Compound  Space group  System  Theory  Remark  Result  lab value
ZrO2  Pca21  (010)-plane biaxial strain: -1%  r2SCAN  without LO-TO splitting  highest-frequency Γ mode without LO–TO splitting 727 1/cm  unstrained ZrO2 (monoclinic, P21/c): highest zone-centre phonon 753 cm⁻¹ (powder, Raman spectroscopy)
Al5P4As  I-4m2  -  PBEsol  -  polycrystalline shear wave velocity 4.098 km/s; Debye temperature Θ_D from the average sound velocity 492.9 K  -
NaHCl2  Pnnm  -  r2SCAN  -  crystallographic density D_x 1.902 g/cm3; mean nearest-neighbour (NN) spacing 1.865 Å; lattice constant a 5.852 Å; lattice parameter b 6.867 Å; unit-cell parameter c 4.123 Å; average distance from Cl to the nearest atom 1.555 Å  -
ScTiCu4GaAl  P4/mmm  -  PET-OMAD-S (machine-learned potential)  -  lowest zone-centre optic mode frequency (negative when imaginary) 43.35 1/cm  -